{"formula": "cubic Mg₂Sn", "xc": "PBE+D3", "volume [Å³/atom]": 25, "experiment": "volume = 25.73 Å³/atom (diffraction)"}
{"formula": "Ru", "sg": "Fm-3m", "xc": "DFT-PBEsol", "density of states N(E) averaged over approximately EF ± 0.2 eV [states/eV per atom]": 1.050, "G_Hill [GPa]": 200.0, "E_VRH [GPa]": 502.2, "structural energy difference ΔE relative to the hcp phase [meV/atom]": 129.2, "Poisson's ratio (Hill)": 0.255, "longitudinal wave velocity of the polycrystalline aggregate [km s⁻¹]": 6.963, "experiment": "Ru (hcp, P63/mmc): shear modulus = 173 GPa (298 K, annealed), Young's modulus = 414 GPa (293 K, static), Poisson's ratio = 0.25, longitudinal speed of sound = 6534 m/s"}